Compound	Symmetry	System	experiment	Method	V/N [Å³/atom]
CuAgCl₂	P4̄m2	external pressure of 4 GPa	-	PBEsol	19.7
CuS	P4₂/mmc	-	CuS (P63/mmc): volume = 16.82 Å³/atom (55 K, diffraction)	PBE	18.4